{"compound": "La2SiO4", "space_group": "P-1", "method": "r²SCAN", "volume [Å³ per atom]": 16}
{"compound": "Ta3CN", "space_group": "R3m", "method": "r²SCAN", "volume [Å³ per atom]": 13}
{"compound": "nickel zinc arsenide Ni2ZnAs2", "space_group": "P6_3mc", "method": "r²SCAN+rVV10", "volume [Å³ per atom]": 14}
{"compound": "Ba9B60O20", "space_group": "P21", "method": "r²SCAN", "volume [Å³ per atom]": 10}
{"compound": "BiRuF7", "space_group": "I4/m", "method": "r²SCAN+rVV10", "volume [Å³ per atom]": 15}
{"compound": "zirconium tin tantalum oxide Zr2Sn4Ta2O13", "space_group": "P1", "method": "r²SCAN", "volume [Å³ per atom]": 15}
{"compound": "Dy2Pd3Sb4", "space_group": "P4mm", "system": "no spin", "method": "r²SCAN+rVV10", "volume [Å³ per atom]": 22}
{"compound": "ordered W0.5Mo0.5N2", "space_group": "P-6m2", "method": "r²SCAN", "volume [Å³ per atom]": 9}
{"compound": "mercury zinc oxide HgZn2O3", "space_group": "Pmn2_1", "method": "r²SCAN+rVV10", "volume [Å³ per atom]": 13}
{"compound": "PdO", "space_group": "Fm-3m", "method": "r²SCAN", "volume [Å³ per atom]": 11, "measured": "PdO (P42/mmc): volume = 12.23 Å³/atom (diffraction)"}
{"compound": "copper magnesium fluoride Cu3Mg2F8", "space_group": "P2/m", "method": "r²SCAN", "volume [Å³ per atom]": 12}
{"compound": "CaGe2Bi2", "space_group": "P2_1/m", "method": "r²SCAN", "volume [Å³ per atom]": 30}
{"compound": "tantalum molybdenum carbide TaMo4C", "space_group": "P2_13", "method": "r²SCAN", "volume [Å³ per atom]": 14}
{"compound": "zinc iron aluminum telluride ZnFeAl2Te6", "space_group": "R-3m", "method": "r²SCAN+rVV10", "volume [Å³ per atom]": 28}
{"compound": "lead titanium oxide Pb3TiO4", "space_group": "P2_1/m", "system": "no spin", "method": "r²SCAN+U+rVV10", "volume [Å³ per atom]": 17}
{"compound": "PtAlCrSe4", "space_group": "P-4m2", "method": "r²SCAN+rVV10", "volume [Å³ per atom]": 23}
{"compound": "V6PS", "space_group": "Pm-3", "method": "r²SCAN", "volume [Å³ per atom]": 12}
{"compound": "lithium vanadium molybdenum oxide LiVMoO6", "space_group": "Cm", "method": "r²SCAN+rVV10", "volume [Å³ per atom]": 11}
{"compound": "gallium tungsten nitride Ga2WN4", "space_group": "P2_1", "method": "r²SCAN+rVV10", "volume [Å³ per atom]": 11}
{"compound": "chromium gallium germanide CrGa4Ge", "space_group": "C2", "method": "r²SCAN", "volume [Å³ per atom]": 18}
{"compound": "V2Pd3 intermetallic", "space_group": "Immm", "method": "r²SCAN", "volume [Å³ per atom]": 15}
{"compound": "molybdenum silver carbide Mo6AgC", "space_group": "Cm", "method": "r²SCAN", "volume [Å³ per atom]": 15}
{"compound": "barium zinc antimonide Ba2ZnSb2", "space_group": "Ibam", "method": "r²SCANh", "volume [Å³ per atom]": 36, "measured": "volume = 35.37 Å³/atom (200 K, diffraction)"}
{"compound": "lithium iron cobalt arsenide Li5Fe4Co2As6", "space_group": "Pmm2", "method": "r²SCAN", "volume [Å³ per atom]": 17}